wurtzite-derived N2SiZn
functional: r2SCAN meta-GGA
lattice parameter along the a axis: 5.235 angstrom
lattice constant b: 6.254 angstrom
cell parameter along the c axis: 5.022 angstrom
experimental value: a = 5.246, b = 6.28, c = 5.022 Å (powder XRD, on the paper's own axes)

NaInO2 [R-3m]
functional: HSE06+D3
atomic volume: 11.9 Å^3/atom

CsCl-type AgLa, r²SCAN-relaxed geometry
functional: RPA
compression modulus: 59 GPa
experimental value: bulk modulus 48.9 GPa (270 K, from measured elastic constants)

cubic Ba2O6TaYb [Fm-3m, No. 225]
functional: r²SCAN+rVV10, corrected for spin-orbit coupling
heat of formation: -3.47 eV atom⁻¹

tetragonal DyO4V [I4_1/amd, No. 141]
functional: HSE06 hybrid DFT
lattice parameter along the a axis: 7.127 angstrom
cell parameter along the c axis: 6.253 angstrom
experimental value: a = 7.148, c = 6.308 Å (powder)

cubic CeIn3 [Pm-3m, No. 221]
functional: PBE0
m_spin(Ce): 1.02 μ_B
experimental value: ordered moment 0.5 μB (for Ce)

C40 CrSi2 [P6222]
functional: PBE+D3
lattice parameter along the a axis: 4.351 angstrom
cell parameter along the c axis: 6.294 angstrom
experimental value: a = 4.42 Å (γ hP9)

NaAsSe2 [Pbca], on the r2SCAN+rVV10 structure
functional: G0W0 from HSE06
theoretical direct gap E_g^dir: 2.15 eV
experimental value: NaAsSe2 (Pc): band gap 1.75 eV (powder, optical absorption edge)

ErVO4 [I41/amd]
functional: AM05
rigidity modulus μ of the isotropic aggregate: 54.3 GPa
E_iso: 144 GPa
ν_iso: 0.328
elastic modulus C11: 252 GPa
elastic modulus C12: 51.0 GPa
elastic modulus C13: 87.7 GPa
experimental value: C11 256.6 GPa (Brillouin scattering), C12 53 GPa (Brillouin scattering), C13 79 GPa (Brillouin scattering)

tetragonal Ag3CuS2 [I4_1/amd, No. 141]
functional: OFR2
heat of formation: -0.08 eV atom⁻¹

B1 CsH
functional: HSE06 hybrid DFT
rigidity modulus μ of the isotropic aggregate: 7.13 GPa
E_iso: 17.2 GPa
ν_iso: 0.206
elastic modulus C11: 22.9 GPa
elastic modulus C12: 3.2 GPa
elastic modulus C13: 3.2 GPa

TlAsS2 [P21/c]
functional: B3LYP
remark: it relaxed far from the starting structure
atomic volume: 33.6 Å^3/atom
experimental value: volume 25.65 Å³/atom (diffraction)

fcc HPd
functional: r²SCANh
elastic modulus C33: 215 GPa
elastic modulus C44: 66.8 GPa
elastic modulus C66: 66.8 GPa

ilmenite-type NiO3Ti
functional: BLYP
remark: in its own antiferromagnetic order
magnetic moment per atom: 0.00 μB per atom
experimental value: saturation moment per atom 0.446 μB (in a saturating field, 1.5 K, pulsed-field magnetisation)

layered LiCoO2 [R-3m]
functional: LAK
compression modulus: 159 GPa
experimental value: bulk modulus 149 GPa

cubic CeRh3 [Pm-3m, No. 221]
functional: vdW-DF-cx
lattice parameter along the a axis: 4.009 angstrom
experimental value: a = 4.02 Å (Cu3Au type)